Calculated properties

According to DFT (r2SCAN), Ni3Pt (I4/mmm) has a plasma frequency of 5.83 eV, a rms Fermi velocity of 3.53 ×10⁵ m/s, a resistivity times mean free path of 6.61 ×10⁻¹⁶ Ω m², a lowest plasma frequency of 5.64 eV, a highest plasma frequency of 5.92 eV and a resistivity times mean free path along best axis of 6.50 ×10⁻¹⁶ Ω m².
At the DFT (r2SCAN) level, SrAg2AuIn (Imm2) shows a width of hyperbolic range of 0.00 eV and a mean interband ε2 from 800 to 2500 nm of 39.
At the DFT (r2SCAN) level, Na5AuO4 (C2/m) shows a hole mass (along [101]) of 1.7 m_e, a hole mass (along b) of 3.6 m_e and a hole mass (along [10−1]) of 13 m_e.
According to DFT (r2SCAN), BaGaF5 (P21) has a gap slope with pressure of 52.1 meV/GPa, a theoretical gap slope with log volume of -2.49 eV, a theoretical least direct gap slope with log volume of -2.49 eV and a hydrostatic bulk modulus of 47.8 GPa.
At the r2SCAN+rVV10 level, HfPoSe4 (P2/m) shows a hole mass (at 21° from a) of 0.33 m_e, a hole mass (along b) of 1.0 m_e and a hole mass (at 20° from [101]) of 1.2 m_e.
According to r2SCAN shifted to the HSE06 gap, LiBaLaS3 (Pnma) has a refractive index at 589 nm (along a) of 2.43, a refractive index at 589 nm (along b) of 2.41 and a refractive index at 589 nm (along c) of 2.44.
According to r2SCAN+rVV10, YCl2 (yttrium dichloride) (R3m) has an electron mass (in the ab plane) of 1.3 m_e and an electron mass (along c) of 19 m_e.
At the hybrid DFT (HSE06) level, TlAuPSe2S (C2/m) shows a theoretical band gap of 1.80 eV.
According to r2SCAN+rVV10, Ba3OTe2 (Pnma) has a gap slope with pressure of -28.2 meV/GPa, a theoretical gap slope with log volume of 0.89 eV, a theoretical least direct gap slope with log volume of 0.89 eV and a hydrostatic bulk modulus of 31.7 GPa.
At the DFT (r2SCAN) level, CaBiRhO6 (P-31c) shows a shear modulus of 43.9 GPa, a Young's modulus of 115 GPa, a Poisson ratio of 0.31, a density of 6.06 g/cm³, a hydrostatic bulk modulus of 86.4 GPa and a universal anisotropy index of 0.92.
According to DFT (r2SCAN), WCr7 (R-3m) has a field gradient Vzz (W) of -3.89 ×10²¹ V/m² and a field gradient's asymmetry (W) of 0.00.
According to DFT (r2SCAN), Zr2TiPtN (P4/mmm) has a mean Bader basin volume (Zr) of 13.5 Å³, a mean Bader basin volume (Ti) of 11.0 Å³, a mean Bader basin volume (Pt) of 30.5 Å³ and a mean Bader basin volume (N) of 11.5 Å³.
At the DFT (r2SCAN) level, Fe2CoZn (P4/mmm) shows an interband ε2 (0.5 eV) of 43, an interband ε2 (0.75 eV) of 56, an interband ε2 (1 eV) of 56, an interband ε2 (1.25 eV) of 45, an interband ε2 (1.5 eV) of 33 and an interband ε2 (2 eV) of 21.
According to DFT (r2SCAN), La2MnIr3Ge4 (P-4m2) has a largest spin moment within a sphere of 3.69 μB.
At the DFT (r2SCAN) level, Mg2ZrFe9 (R-3m) shows an energy of formation of 0.07 eV per atom.
According to DFT (r2SCAN), Sc4Ni2Ga5 (P2/m) has an absorption of a small sphere in water (400 to 700 nm) of 17 μm²/μm³ and an absorption of a small sphere in water (700 to 1350 nm) of 4.7 μm²/μm³.
At the r2SCAN+U level, FeUO4 (iron monouranate) (Pca21) shows an energy of formation of -2.62 eV per atom. Experimentally, FeUO4 (Pbcn) has a formation enthalpy of -1600 kJ/mol, or -2.763 eV/atom (powder, oxide melt solution calorimetry).
At the r2SCAN+U level, U2O5 (uranium(V) oxide) (C2/c) shows a nearest neighbours (U–O) of 1.95 Å.
At the DFT (r2SCAN) level, Zr6P2S (C2/m) shows an energy of formation of -1.18 eV per atom.
At the DFT (r2SCAN) level, TiV2Rh5 (Pbam) shows a states at the Fermi level of 0.89 per eV per atom.
According to r2SCAN shifted to the HSE06 gap, Cu6IrO8Br (Fm-3m) has a refractive index at long wavelengths of 2.63, an electronic permittivity of 6.93, a refractive index at 589 nm of 2.94, an onset of direct absorption at 1 per μm of 2.48 eV, a theoretical onset above band gap of 0.02 eV and an onset of direct absorption at 10 per μm of 2.88 eV.
At the r2SCAN+U shifted to the HSE06 gap level, Na2CeCl5 (Cmcm) shows a refractive index at 589 nm (along a) of 1.52, a refractive index at 589 nm (along b) of 1.54 and a refractive index at 589 nm (along c) of 1.56.
At the DFT (r2SCAN) level, Pd8AuBi2 (Imm2) shows a permittivity at 633 nm (ε1) of -7.1 and a permittivity at 633 nm (ε2) of 21.
According to r2SCAN+rVV10, Na3TbEr2Te6 (C2/m) has an energy of formation of -1.56 eV per atom.
According to r2SCAN+rVV10, C2H14F4O5SZr (P-1) has a distance to the next valence band of 0.23 eV.
According to DFT (r2SCAN), MgScAlO4 (R3m) has an energy of formation of -3.38 eV per atom.
According to r2SCAN+rVV10, RaPbI4 (C2/m) has a theoretical least direct gap with spin-orbit coupling of 2.47 eV.
According to DFT (r2SCAN), YHfGe (I4/mmm) has a unscreened plasma energy of free electrons of 3.42 eV, a least unscreened plasma energy over polarisations of 2.68 eV, a lowest plasmon of 15.64 eV, a sunlight absorbed by an opaque piece of 51 %, a daylight through a 10 nm film of 30 % and a width of hyperbolic range of 0.00 eV.
At the DFT (r2SCAN) level, Ra2AmReO6 (Fm-3m) shows an energy of formation of -2.68 eV per atom.
According to DFT (r2SCAN), Ca2C2I (P-1) has an absorption of a small sphere in water (400 to 700 nm) of 9.1 μm²/μm³ and an absorption of a small sphere in water (700 to 1350 nm) of 16 μm²/μm³.
At the r2SCAN+rVV10 level, Tl2YGaCl6 (R-3) shows an energy of formation of -1.71 eV per atom.
According to DFT (r2SCAN), La2PtZn2 (C2/m) has a unscreened plasma energy of free electrons of 3.28 eV, a least unscreened plasma energy over polarisations of 2.67 eV, a lowest plasmon of 12.16 eV, a plasmonic quality −ε1/ε2 at 633 nm of 0.87, a sunlight absorbed by an opaque piece of 36 % and a daylight through a 10 nm film of 39 %.